Simulation summary

## 1T-SnSe₂
PBE+D3(BJ) results
calculated band gap: 0.33 eV
experimental value: band gap = 1.2 eV (300 K, optical absorption)

## Al₃P₂As [Imm2, orthorhombic]
r2SCAN+D3(BJ) results
remark: doubtful
effective mass of electrons: 0.32 m_0

## Sc₂InN₃ [P3̄m1, trigonal]
MACE-MPA-0 (machine-learned potential) results
cell volume per atom: 12.0 A^3/atom

## S [Pm3̄m, cubic]
GGA-PBEsol results
remark: doubtful
average band velocity magnitude at EF: 15.28 10⁵ m/s

## 2H β-GaSe
HSE06@PBE results
calculated band gap: 1.59 eV
experimental value: band gap = 2.0 eV

## La₃Y₃TaNbO₁₄ [P1, triclinic]
HSE06@PBE results
calculated band gap: 5.12 eV

## InS, freestanding sheet
GGA-PBE results
formation energy from the elements: -0.56 eV atom⁻¹

## PdAuPb₄ [I422, tetragonal], +2.4% biaxial strain in the (001) plane
EAM (force field) results
remark: doubtful: it relaxed to a cell whose proportions differ from the given one's by over 8%
energy relative to the unstrained structure: 5.311 meV/atom
⟨σ∥⟩ (tension positive): 1.376 GPa

## AgMnGe₂O₆ [P2, monoclinic]
PBE+U results
largest atomic spin magnetic moment: 3.980 μ_B

## AsVSe₄ [P6̄m2, hexagonal], on the lattice of SbVSe4
PBE+D3(BJ) results
total magnetic moment per atom: 0.16 Bohr magnetons per atom

## SnGeO4 [Pmn21], +1% biaxial strain in the (010) plane
HSE06@PBE results
calculated Eg (direct): 2.218 eV

## Sb₂AsPO₁₀ [C2, monoclinic], -2.25% uniaxial strain along [001], other dimensions held
PET-OMAD-S (machine-learned potential) results
energy relative to the unstrained structure: 4.593 meV/atom
uniaxial normal stress (compression negative): -5.047 GPa

## IrMoO₄ [Cmmm, orthorhombic], at 5 GPa
GGA-PBE results
remark: not the ground state
maximum distance from O to its first-shell neighbors: 2.019 angstrom
relative volume change: -1.904 %

## Ti₂N₂O [Cmc2₁, orthorhombic]
GGA-PBE results
bulk modulus K: 101 GPa

## CoPtGeSi [Pmn21]
TPSS results
calculated band gap: 0.00 eV

## La₂AuCoSb₄ [P4̄m2, tetragonal], +1.5% biaxial strain in the (001) plane, other dimensions held
DFT-LDA results
remark: doubtful
energy relative to the unstrained structure: 5.995 meV/atom